Calculated properties

crystal & symmetry & system & theory & remark & theoretical energy band gap [eV] & experiment \\
\hline
Al5PAs4 & I-4 & under biaxial strain of -1.5% in the (001) plane & PBE+D3(BJ) & - & 1.33 & - \\
NaMnH3 & Pm-3m & -1.5% biaxial strain in the (111) plane & HSE06 & not the ground state & 2.45 & - \\
GeSiO4 & C2 & -4.5% uniaxial strain along [001] & r2SCAN & - & 4.93 & - \\
lanthanum gallate & Pm-3m & - & HSE06@PBE & - & 4.98 & LaGaO3 (Pnma): band gap = 4.4 eV \\
SiGe & P3m1 & - & PBEsol & - & 0.23 & Si0.5Ge0.5 (alloy, amorphous): optical gap = 1.43 eV (film, hydrogenated a-Si,Ge:H, about 50 at.% Ge, magnetron sputtered, Tauc plot) \\
Cd6ZnS7 & Cm & under +1.12% shear between [100] and [010] & PBEsol & - & 1.08 & - \\
KH2PO3S & Cm & - & PBE & - & 4.76 & - \\
PbAl2ZrO6 & I-42m & - & PBE & - & 1.93 & - \\